First-principles data

| formula | symmetry | case | measured | method | remark | result |
|---|---|---|---|---|---|---|
| PtAg3 | Pmmm | - | - | r2SCAN, intrinsic part, bands filled at 300 K | - | r2SCAN spin Hall conductivity with spin polarization parallel to the spin current 178 ħ/e S/cm; intrinsic spin Hall conductivity calculated with r²SCAN 435 ħ/e S/cm |
| Hf4N5 | I4/m, No. 87 | - | - | DFT-r2SCAN | - | modulus of rigidity 150 GPa; modulus of elasticity 369 GPa |
| UIrSi | Pnma | - | - | DFT-r2SCAN | - | max. atomic moment 1.89 μ_B; saturation magnetisation μ_0M_s 0.00 T; absolute DOS spin polarization at E_F 0.00 %; ferromagnetic stabilization energy relative to the lowest competing magnetic order -58 meV per magnetic atom |
| AlNi12Pt3(112) | P4/mmm, No. 123 | - | - | DFT-r2SCAN | - | surface energy 2.17 J/m2 |
| O6Pb2SbY | C2/c, No. 15 | - | - | G0W0 with spin-orbit coupling | - | computed band-gap energy 4.08 eV |
| BaGeO3 (barium germanate) | P-1, No. 2 | - | - | DFT-HSE06 | - | computed smallest direct band-gap energy E_g,dir 5.14 eV |
| VO (vanadium monoxide) | Pmmn, No. 59 | - | VO (rock-salt, Fm-3m): density 5.55 g/cm³ (298 K, highly defective lattice with vacancies, pyknometry) | r2SCANh | - | computed smallest direct band-gap energy E_g,dir 3.25 eV; ρ_calc 5.66 g/cm3 |
| AgCu2SbS4 | I-42m | - | - | Boltzmann equation in r2SCAN+rVV10 | without scattering by electrons | κ_L,max/κ_L,min (r2SCAN+vdW, 300 K) 1.33; lattice thermal conductivity along the least conductive direction at 300 K (dispersion-corrected r2SCAN) 1.06 W/(m K); κ_l,avg (300 K, phonon BTE, r2SCAN) 1.29 W/(m K) |
| AgGaMgSe3 | I-42d, No. 122 | - | - | r2SCAN+rVV10 | without LO-TO splitting | highest Γ-point phonon frequency 324 cm^-1 |
| CF2Pr2(0001) | P-3m1, No. 164 | - | - | r2SCAN+rVV10 | - | surface energy 0.55 J/m2 |
| Cd4ZnO5 | I-4 | - | - | DFT-r2SCAN | - | magnetic moment per atom 0.00 μB/atom |
| Ga2MgTe4 | I-4, No. 82 | - | - | DFT-HSE06 | - | computed band-gap energy 2.26 eV |
| In6LaNi3(102) | Pmmn, No. 59 | non-spin-polarized | - | DFT-r2SCAN | - | electron work function 3.90 eV |
| LiCu | Fd-3m | - | - | r2SCAN, with independent particles | - | Im(ñ) of the film at 193 nm 1.23; film refractive index at 193 nm 0.61; thickness needed to block 193 nm light to OD 3 95 nm |
| Sc3Zn2Al | Cmmm | (131) surface | - | r2SCAN+rVV10 | - | surface energy 1.57 J/m2 |
| InNaSe2 | R-3m, No. 166 | - | - | derived from AMSET without the carriers' screening of phonons (r2SCAN's bands fitted to HSE06's, with spin-orbit coupling), and from the phonons' Boltzmann equation (r2SCAN+rVV10) | - | dimensionless figure of merit at 600 K, optimised over electron concentration, with the phonon thermal conductivity scaled from 300 K 0.36 |
| OSc3Zr | R3m, No. 160 | - | - | Meep, on r2SCAN | - | wire grid polarizer contrast ratio at 365 nm 22.0 dB; wire-grid transmittance T at λ = 365 nm 64 % |
| Pm3Er | P63/mmc | - | - | DFT-PBEsol | - | bulk modulus K 39 GPa |
| GaNdSb2 | I-42d, No. 122 | - | - | DFT-HSE06 | 4f levels left out | computed band-gap energy 0.00 eV |
| PdIr2F9 | P321 | temperature: 300 | - | Boltzmann equation in PET-OMat, on a structure that the potential relaxed and DFT didn't | - | average phonon linewidth-to-frequency ratio at 300 K from the Boltzmann transport equation with a machine-learned interatomic potential 5.06 %; relative coherence contribution to the lattice thermal conductivity at 300 K (BTE, machine-learned potential) 13.94 %; relative contribution of four-phonon processes to the scattering of heat-carrying modes at 300 K, from the Boltzmann transport equation with a machine-learned potential 15.6 %; phonon mean free path at 50% cumulative lattice thermal conductivity at 300 K (BTE, machine-learning potential) 19.7 nm |
| CdCu2S3SeSn | Cm, No. 8 | temperature: 300 | - | DFT-PBEsol | - | proportion of heat-carrying phonon scattering caused by 4-phonon interactions at 300 K (Peierls-Boltzmann equation, DFT-PBEsol) 19.1 %; thermal-conductivity-weighted median phonon mean free path Λ_50 at 300 K (Boltzmann transport, PBEsol) 191.9 nm |
| CdGeO3 (cadmium metagermanate) | C2/c, No. 15 | - | volume 12.98 Å³/atom (diffraction) | DFT-HSE06 | - | volume per atom 13.2 A^3/atom |
| BKN2Na2 | I4/mmm, No. 139 | - | - | DFT-HSE06 | - | computed smallest direct band-gap energy E_g,dir 3.50 eV |
| CoF5Sr | P21/c, No. 14 | - | - | DFT-HSE06 | - | computed smallest direct band-gap energy E_g,dir 4.12 eV; computed band gap with SOC 4.11 eV |
| KPPd | P21/c, No. 14 | - | - | HSE06, intrinsic part, bands filled at 300 K | - | spin-Hall conductivity (SHC) at the HSE06 level -7 ħ/e S/cm; σ_SH (HSE06, spin ∥ spin current) 48 ħ/e S/cm |
| GeS2 | I-42d | (110) surface | - | DFT-r2SCAN | - | surface energy 0.49 J/m2 |
| wurtzite-stannite Ag2HgS4Sn | - | - | - | r2SCAN+rVV10 | - | ε(0) 13.9 |
| Al2Fe3Si4(010) | Cmcm, No. 63 | non-spin-polarized | - | DFT-r2SCAN | - | surface energy 1.95 J/m2 |
| CoGaMn | P-3m1, No. 164 | - | - | DFT-PBEsol | relaxed again into space group P3m1 | smallest principal value of the phonon-limited resistivity tensor at 300 K 208.81 μΩ-cm; absolute value of the average spin polarisation of the phonon-limited current 0.00 %; phonon-limited current spin polarization P, maximized over direction 0.00 % |
| NbRhSb(110) | F-43m, No. 216 | - | - | DFT-r2SCAN | - | surface energy 1.09 J/m2 |
| MoNb2 | I4/mmm, No. 139 | - | - | r2SCAN+rVV10, for the best-conducting or the mean polarisation | above a zero of ε1 at 2.25 eV that is too damped to count | lowest plasmon energy for the most conductive or the average polarisation 11.03 eV |
| olivine-type calcium orthogermanate | - | - | - | r2SCANh | - | magnetic moment per atom 0.00 μB/atom |